Within WC, Hf$_2$SiN$_4$ (I-42d, no. 122) is found to have a theoretical smallest direct gap of 1.591 eV.
SnGe$_2$Si$_2$ (R3m, no. 160) was studied in DFT-PBE (remark: doubtful), where its elastic constant C44 equals 38.77 GPa, its Poisson's ratio (Hill average) equals 0.232, its Vickers hardness (empirical estimate) equals 5.980 GPa, its longitudinal speed of sound in a polycrystal equals 5.139 km/s, its transverse speed of sound in a polycrystal equals 3.036 km/s and its elastic Debye temperature equals 343.6 K.
HgCd$_5$S$_6$ (P3m1, no. 156) (sheared by +1.12% between the [0001] and [11-20] axes) was studied in HSE06@PBE, where its theoretical band gap equals 1.55 eV.
Within DFT-PBE, Au$_5$Sr (P6/mmm, no. 191) (uniaxial strain ∥ [0001]: +0.75%) is found to have a lattice constant a of 5.675 Å, a lattice constant c of 4.716 Å, a density of 13.54 g/cm³, a mean distance to the nearest neighbour of 2.922 Å, a shortest distance from Sr to its first shell of neighbours of 3.276 Å and a longest distance from Sr to its first shell of neighbours of 3.689 Å. When unstrained Au5Sr (P6/mmm) is measured, a = 5.627, c = 4.616 Å (diffraction).
Within optB86b-vdW, SrBa$_3$Si$_8$ (Cmmm, no. 65) is found to have a density of states within about 0.4 eV of the Fermi level of 0.514 states/eV per atom.
NbTa$_3$C$_4$ (Pmmm, no. 47) was studied in DFT-PBEsol (remark: doubtful: the k-mesh, or the interpolation on it, may be too coarse), where its density of states within about 0.2 eV of the Fermi level equals 0.316 states/eV per atom.
Within SevenNet-l3i5 (machine-learned potential), SnMn$_2$BaO$_6$ (P4/mmm, no. 123) is found to have a volume of 12.2 Å³ per atom.
Within revPBE, GaNiAgCu (F-43m, no. 216) is found to have a density of states within about 0.2 eV of the Fermi level of 0.442 states/eV per atom and a mean Fermi velocity of 7.762 10⁵ m/s.
Within DFT-PBE, GaInAsBi (R3m) (remark: without LO-TO splitting) is found to have a top optical phonon of 217 cm⁻¹.
Within LAK, Al$_2$NiRu (P4/mmm, no. 123) (under biaxial strain of +1.6% in the (001) plane, other dimensions fixed) is found to have a density of states within about 0.2 eV of the Fermi level of 0.319 states/eV per atom, a mean Fermi velocity of 5.729 10⁵ m/s, an energy relative to the unstrained cell of 8.493 meV/atom and a mean in-plane stress, positive in tension of 6.308 GPa.
Within rVV10, SnGeSSe (Pm, no. 6) (-1.5% biaxial strain parallel to (001)) is found to have a theoretical band gap of 0.52 eV.
Within DFT-PBE, BiSnCuAu (P2/m, no. 10) (uniaxial strain ∥ [010]: +0.8%) (remark: doubtful) is found to have a mean transverse strain of -0.317 %.
Within DFT-PBEsol, fluorite-type platinum dialuminide (Fm-3m, no. 225) (+2% biaxial strain parallel to (001)) (remark: without LO-TO splitting) is found to have a top optical phonon of 320 cm⁻¹.
Within HSE06@PBE, zinc sulfate (I-4, no. 82) is found to have a theoretical band gap of 6.66 eV.
K2NaAlF6 (Fm-3m) (-2% biaxial strain in the (111) plane) was studied in DFT-PBE, where its mean electron mass equals 0.54 electron masses.
Within MACE-MPA-0+D3(BJ) (machine-learned potential), Mo$_4$S$_7$Se (P3m1, no. 156) is found to have a volume of 18.0 Å³ per atom.